DFT results

formula & space group & system & method & remark & result & measured \\
\hline
orthorhombic GaAl$_2$PAs$_2$ & Imm2, #44 & (100) facet, 8.0 Å thick layer & GGA-PBE & - & valence band maximum below the vacuum level 5.37 eV & - \\
monoclinic InNbP$_2$Br$_2$ & Pm, #6 & two-dimensional (2D) nanosheet, number of layers: 1 & PBE+D3(BJ) & - & enthalpy of formation -0.30 eV atom⁻¹ & - \\
hexagonal gold gallium oxide (AuGaO$_2$) & P6$_3$/mmc, #194 & neutral vacancy on the gold sublattice (V$_\text{Au}$), 32-site supercell & PW91 & doubtful & density of states within about 0.4 eV of the Fermi energy 0.143 states/eV per atom & - \\
HfNbC2 & P-6m2 & (11-20) surface, 6.4 Å film & SevenNet-l3i5 (machine-learned potential) & - & E$_{surf}$ 2.54 J/m2 & - \\
zinc-blende aluminium arsenide & F$\bar{4}$3m, #216 & magnesium-for-aluminum substitution (Mg$_\text{Al}$), 1/16 substitution & PET-OMat-S (machine-learned potential) & - & substitutional energy 0.51 eV & - \\
Cd3 S1 Se1 Te2 Zn1 & Pmm2, No. 25 & - & GGA-PBE & - & longitudinal acoustic velocity (polycrystalline average) 3.518 km/s; polycrystalline shear wave velocity 1.758 km/s; Debye temperature from elastic constants 188.4 K & - \\
Na2Au3 & Immm & - & LDA & - & density of states within about 0.2 eV of the Fermi energy 0.235 states/eV per atom & - \\
tetragonal CuO (copper monoxide) & P4$_2$/mmc, #131 & (101) facet, 10.3 Å thick layer & WC & - & workfunction 5.67 eV & CuO (C2/c): work function = 5.34 eV (photoelectric threshold of semiconductor, surface possibly not fully clean) \\
tetragonal zirconium trialuminide & - & lead-for-aluminum substitution (Pb$_\text{Al}$) (site 1 of 3), 1/30 substitution & GGA-PBEsol & - & density of states within about 0.4 eV of the Fermi energy 0.278 states/eV per atom & - \\
cassiterite (tin(IV) oxide) & - & (100) facet, 11.9 Å thick layer & GGA-PBEsol & - & valence band maximum below the vacuum level 8.07 eV & SnO2 (rutile, P42/mnm): ionisation energy = 8.5 eV \\
monoclinic Ga$_2$Al$_2$GeO$_8$ & Cm, #8 & neutral vacancy on the aluminum sublattice (V$_\text{Al}$) (6-fold site), 26-site supercell & revPBE & - & net magnetic moment of the simulation cell (spin only) 3 μ_B; highest spin magnetic moment among all atomic sites 0.684 μ_B & - \\
PtCu5 & P-3m1 & (10-10) surface, 9.1 Å film & GGA-PBEsol & - & workfunction 4.79 eV & - \\